Calculated properties

Experiment gives Pt (Fm-3m) a volume of 15.09 Å³/atom (diffraction). When Pt is calculated with PBEsol, the volume is 15.0 Å³/atom.
When AuCr2CoO4 in C2/m, no. 12 is calculated with PBE, the density of states within about 0.2 eV of the Fermi level is 0.294 states/eV per atom, the spin polarisation near the Fermi level is -99.01 % and the largest spin moment on one atom is 2.392 μB.
When Sc2Ge2Te5 in P-3m1, no. 164 ((0001) in-plane biaxial strain of +2.4%, no out-of-plane cell relaxation) is calculated with rev-vdW-DF2, the energy relative to the unstrained cell is 9.082 meV/atom and the mean in-plane stress, positive in tension is 2.070 GPa.
When Li3Cu5 in P3m1, no. 156 is calculated with WC, the density of states within about 0.2 eV of the Fermi level is 0.335 states/eV per atom.
We ran Stillinger-Weber (force field) on CdZn3S3Te in P3m1, no. 156 and found that its lowest optical phonon at the zone centre (negative if imaginary) is 53.10 cm⁻¹.
We ran GFN1-xTB (tight binding) on Ti2SeS in Pmm2 (+1.2% biaxial strain in the (010) plane) and found that its density of states within about 0.2 eV of the Fermi level is 3.148 states/eV per atom, its mean Fermi velocity is 0.382 10⁵ m/s and its mean in-plane stress, positive in tension is 1.700 GPa.
In experiments on unstrained SnO2 (P42/mnm), the volume is 11.91 Å³/atom (diffraction). We ran rigid-ion Morse (force field) on cassiterite (SnO2) ((110)-plane biaxial strain: +1%) and found that its volume is 12.2 Å³/atom.
We ran PBEsol on AuAgPdSn in P3m1, no. 156 (cell parameters taken from AuCuPdSn) and found that its mean distance to the nearest neighbour is 2.591 Å and its mean distance from the Ag site to its 8 nearest neighbours is 2.642 Å.
We ran WC on a sheet of ZnCl2 and found that its ionization energy is 7.65 eV.
We ran PBE on Hf6Mn8Fe8Si7 in R3m, no. 160 and found that its volume is 13.1 Å³/atom.
When TiBiFe2O6 in R3, no. 146 ((0001)-plane biaxial strain: +4.5%) is calculated with PBEsol, the density of states within about 0.2 eV of the Fermi level is 0.679 states/eV per atom, the largest spin moment on one atom is 3.585 μB and the mean in-plane stress, positive in tension is 10.83 GPa.
When RbMg2AsSe in I-4m2 (-0.5% biaxial strain in the (001) plane) is calculated with PBEsol+D3, the volume is 31.4 Å³/atom.
As measured, unstrained NaO (P-62m) has a volume of 12.40 Å³/atom (diffraction). When NaO in Immm, no. 71 ((010)-plane biaxial strain: -1.2%) is calculated with r2SCAN+D3(BJ), the volume is 12.6 Å³/atom.
When KGe3P3 in Pmc21, no. 26 ((001)-plane biaxial strain: +2.4%) is calculated with BLYP+D3, the energy relative to the unstrained cell is 4.816 meV/atom and the mean in-plane stress, positive in tension is 1.141 GPa.
When BaMg2Sb2 in P-3m1 is calculated with HSE06, the calculated band gap is 1.41 eV.
Experiment gives HGaO2 (Pnma) a = 9.779, b = 2.966, c = 4.516 Å (diffraction, on the paper's own axes). Experiment gives unstrained HGaO2 (orthorhombic, Pnma) a density of 5.2 g/cm³. When alpha-HGaO2 in Pnma (-0.75% uniaxial strain along [010]) is calculated with PBEsol, the lattice constant a is 9.825 Å, the lattice constant b is 2.953 Å, the lattice constant c is 4.477 Å, the density is 5.252 g/cm³, the mean distance to the nearest neighbour is 1.385 Å and the shortest distance from H to its first shell of neighbours is 1.043 Å.